Compound	Space group	Case	Functional	Remark	Calculated E_gap [eV]	experimental value
SiGe5C6	P31m	-	WC	-	0.70	-
TiIrSi2	-	(010)-oriented slab, approximately 9 Å thick, indexed in the ordered unit cell, with Al on the outermost Si sites	PBEsol	-	0.00	-
tetragonal silicon disulfide (110)	-	film 12.0 angstroms in thickness	HSE06@PBE	-	3.59	-
Sn2Si4C5Ge	Cm	-	LDA	-	0.00	-
ordered InSe0.5S0.5 (100)	Pmn21	film 8.1 angstroms in thickness	AM05	-	0.96	-
C40 niobium disilicide (0001)	P6222	film 4.4 angstroms in thickness	PBEsol	-	0.00	bulk NbSi2 (P6222): band gap 0 eV (a metal, no gap)
zinc-blende ZnS	F-43m	-	WC	-	2.05	band gap 3.6 eV (β, 0 K)
wurtzite GaAs	P63mc	(10-10) surface, 14.0 Å film	LDA	-	0.67	bulk GaAs (phase not stated): band gap 1.4 eV (n+ layer, rounded value)
ordered Sn0.5Ge0.5O2 (100)	P-421m	film 4.6 angstroms in thickness	PBE	-	2.56	-
CsKSBr3I3	R3m	-	PBE0@PBE	-	2.23	-
wurtzite InP	P63mc	(10-10) surface, 10.7 Å film	PBE+D3	-	1.10	InP (P63mc): band gap 1.42 eV (nanostructure, 300 K, photoluminescence)
AsSbSe2Te	R3m	-	r²SCAN+D3(BJ)	doubtful	0.37	-
BiSbS2I2	Pmc21	-	PBE+D3(BJ)	-	1.59	-
zinc-blende gallium phosphide (110)	-	film 9.7 angstroms in thickness	GLLB-SC	-	1.95	bulk GaP (F-43m): band gap 2.26 eV (approximate)
β-gallium oxide (110)	C2/m	film 12.0 angstroms in thickness	PBE0@PBE	doubtful: the cells may differ in a second way, such as a distortion that only some of them made, so their differences needn't come from the stated change	4.21	bulk Ga2O3 (C2/m): band gap 4.85 eV (300 K)
low cristobalite (silica)	-	-	HSE06@PBE	-	7.33	SiO2 (phase not stated): band gap 9.0 eV (indirect)